DFT results

r2SCAN predicts that YbPO4 (I41/amd) (remark: in its own antiferromagnetic order) has a magnetic moment per atom of 0.00 Bohr magnetons per atom. r2SCAN predicts that SrSn2Se4 (Fdd2, no. 43) (remark: it relaxed far from the starting structure) has an average volume per atom of 31.2 Å3/atom. In experiments on SrSn2Se4 (Fdd2), the volume is 28.99 Å³/atom (293 K, diffraction). PBE predicts that B1 CdO (remark: the same as its TO mode, since it is a metal in this method) has a ν_LO(Γ) of 228 1/cm. When it is measured, the zone-centre LO phonon is 527 cm⁻¹ (cubic). PBE gives ilmenite-type MnTiO3 (remark: in its own antiferromagnetic order) a magnetic moment per atom of 0.00 Bohr magnetons per atom. vdW-DF3-opt2 gives CrSb2 (Pnnm, no. 58) a formation enthalpy of 0.08 eV/atom. optB86b-vdW gives HfAu (P4/nmm, no. 129) an average volume per atom of 19.1 Å3/atom. SCAN gives eulytine (Bi4Si3O12) a bulk modulus K of 67 GPa. r2SCAN+D4 gives α-Ta2C a unit cell dimension a of 3.107 Å and a c-axis length of 4.936 Å. Experiment gives Ta2C (P-3m1) a = 3.105, c = 4.944 Å (hcp). r2SCANh predicts that Bi2Ge3O9 (P6_3/m, no. 176) has a calculated energy gap of 4.56 eV. BEEF-vdW gives CsCdInTe3 (C2/c, no. 15) an average volume per atom of 43.6 Å3/atom. When it is measured, the volume is 39.58 Å³/atom (293 K, diffraction). r2SCAN+rVV10 predicts that Ti3SiC2 MAX phase has an average volume per atom of 11.9 Å3/atom. In the lab, it shows a volume of 11.96 Å³/atom (diffraction). optB86b-vdW gives phenacite (Be2SiO4) a formation enthalpy of -2.93 eV/atom. Measurements on it find a formation enthalpy of -2117 kJ/mol (298 K). LDA gives Na2SO3 (P-3) a formation enthalpy of -1.93 eV/atom. Measurements on Na2SO3 (P-3) find a formation enthalpy of -1095 kJ/mol, or -1.8915 eV/atom (298 K). optB88-vdW predicts that RbAuCl4 (C2/c, no. 15) has a unit cell dimension a of 12.211 Å, a unit-cell edge length b of 5.782 Å, a c-axis length of 9.908 Å and an angle between the a and c axes of 101.36 deg. In experiments on RbAuCl4 (C2/c), b = 5.902 Å (crystal structure determination, on the paper's own axes). PBE gives LiCuVO4 (Imma, no. 74) a calculated energy gap of 0.79 eV. Measurements on it find an optical gap of 2.15 eV (single crystal, along b, ellipsometry on cooling). LDA gives Magnéli phase V5O9 (P-1, no. 2) a unit cell dimension a of 5.306 Å, a unit-cell edge length b of 6.978 Å, a c-axis length of 8.151 Å, an α of 67.82 deg, an angle between the a and c axes of 75.75 deg and a unit cell angle ∠(a, b) of 69.14 deg. Experimentally, it has a = 5.467, b = 7.007 Å (X-ray diffraction, on the paper's own axes). revPBE predicts that PbFCl-type BiOBr (remark: it relaxed far from the starting structure; without LO-TO splitting) has a highest optical phonon frequency at Γ of 467 1/cm. B3LYP predicts that YAu2 (I4/mmm, no. 139) has a unit cell dimension a of 3.804 Å and a c-axis length of 9.129 Å. As measured, YAu2 (I4/mmm) has a = 3.691, c = 8.959 Å (MoSi2 type). r2SCAN+U predicts that spinel CoCr2O4 (Fd-3m, no. 227) has a formation enthalpy of -2.13 eV/atom. Experimentally, CoCr2O4 (Fd-3m) has a formation enthalpy of -1432.2 kJ/mol, or -2.1205 eV/atom (spinel, 298 K). MACE-MPA-0 (a learned potential that was trained on PBE), at its own relaxed structure and not DFT's gives CdCl2-type CoCl2 an average volume per atom of 23.9 Å3/atom. Measurements on it find a volume of 21.09 Å³/atom (diffraction). PBE+D3 gives β-FeB an elastic constant C33 of 544 GPa, an elastic constant C44 of 219 GPa and an elastic constant C66 of 215 GPa. HSE06+D3 predicts that CdP4 (P2_1/c, no. 14) has a formation enthalpy of -0.12 eV/atom. optB86b-vdW predicts that yellow-phase CsSnI3 (Pnma, no. 62) has a formation enthalpy of -1.00 eV/atom. PBEsol gives rock-salt RbF (Fm-3m) a unit cell dimension a of 5.609 Å. Measurements on RbF (Fm-3m) find a = 5.651 Å (rock-salt). HSE06+D3 predicts that Mo5Ge3 (P6_3/mcm, no. 193) has an average volume per atom of 14.5 Å3/atom. B3LYP gives cubic perovskite KNiF3 a calculated energy gap of 5.87 eV. In experiments on KNiF3 (Pm-3m), the band gap is 6.2 eV (cubic perovskite, approximate value). r2SCAN+D3 gives orthorhombic Ba2SiO4 (Pnma) a unit cell dimension a of 7.499 Å, a unit-cell edge length b of 5.774 Å and a c-axis length of 10.201 Å. Measurements on it find a = 7.507, b = 5.811, c = 10.22 Å (powder XRD, on the paper's own axes). r2SCAN predicts that α-NaVO3 (C2/c, no. 15) has a formation enthalpy of -2.52 eV/atom. When it is measured, the formation enthalpy is -1191.6 kJ/mol (monoclinic, 298 K). r2SCAN0 predicts that aragonite (CaCO3) has a calculated smallest direct band-gap energy E_g,dir of 7.49 eV. PBE+D3 predicts that Al2SiO4(OH)2 (Pnma, no. 62) has an average volume per atom of 8.2 Å3/atom. PBEsol predicts that Ni3Ti-type TiPd3 has an average volume per atom of 14.5 Å3/atom. As measured, TiPd3 (Pm-3m) has a volume of 13.94 Å³/atom (diffraction). PBE0 gives orthorhombic perovskite SmScO3 a static k value of 23.2. Measurements on it find a static permittivity of 24 (capacitance at room temperature).